First-principles data

| Crystal | Symmetry | System | Method | Remark | Result | experiment |
|---|---|---|---|---|---|---|
| Al2GaInN4 | #6 | - | GGA-PBE | - | hole mass (harmonic mean over directions) 0.559 m_e | - |
| Sc3In3AlN7 | Cm | - | r2SCAN meta-GGA | - | calculated smallest direct gap 1.760 eV | - |
| Ca3Ga8 | Immm | +2% biaxial strain in the (001) plane | r2SCAN meta-GGA | - | density of states within about 0.4 eV of the Fermi level 0.319 states/eV per atom; energy relative to the unstrained cell 5.853 meV/atom; mean in-plane stress, positive in tension 2.003 GPa | - |
| C15 ZrZn2 | Fd-3m | at 6 GPa | PET-MAD-S 1.6 (machine-learned potential) | - | volume 15.6 Å³ per atom | ZrZn2 (Fd-3m) at ambient pressure: volume = 16.86 Å³/atom (diffraction) |
| palmierite-type Ba3Nb2O8 | - | - | r2SCAN meta-GGA | doubtful | shortest distance from Ba to its first shell of neighbours 2.569 Å | - |
| AlBiSe2Te | #160 | - | PBE+D3(BJ) | - | volume 26.3 Å³ per atom | - |
| CuRb5Se3 | #189 | +1% equibiaxial strain in (11-20) | GGA-PBEsol | - | mean electron mass 0.22 electron masses | - |
| N4Ta2VZr | #65 | pressure: 3 GPa | WC | - | density of states within about 0.2 eV of the Fermi level 0.464 states/eV per atom; spin polarisation near the Fermi level 4.25 % | - |
| GaP | R-3m | +1% biaxial strain in the (11-20) plane | GGA-PBEsol | - | lowest optical phonon at the zone centre (negative if imaginary) 71.26 cm⁻¹ | - |
| KSrZrNbO6 | P4/nmm | - | r2SCAN meta-GGA | - | density 4.966 g/cm³; mean distance to the nearest neighbour 2.174 Å; lattice constant a 5.773 Å; lattice constant c 8.164 Å | - |
| GeSi9 | #82 | - | GGA-PBE | - | static permittivity 13.4 | - |
| Ga3InSb4 | #160 | - | MACE-MPA-0 (machine-learned potential) | - | bulk modulus 46 GPa | - |
| hcp Co | P63/mmc | at 6 GPa | SevenNet-0 (machine-learned potential) | - | volume 10.1 Å³ per atom | Co (P63/mmc) at ambient pressure: volume = 11.07 Å³/atom (diffraction) |
| CuSn4 | Ccce | - | GGA-PBE | doubtful | density of states within about 0.2 eV of the Fermi level 0.430 states/eV per atom | - |
| antimony selenide | #62 | +0.75% equibiaxial strain in (100) | PET-MAD-S 1.6+D3(BJ) (machine-learned potential) | - | volume 28.1 Å³ per atom | unstrained Sb2Se3 (Pnma): volume = 26.92 Å³/atom (diffraction) |
| S3SeSnTi | #156 | - | PBE+D3(BJ) | - | volume 21.0 Å³ per atom | - |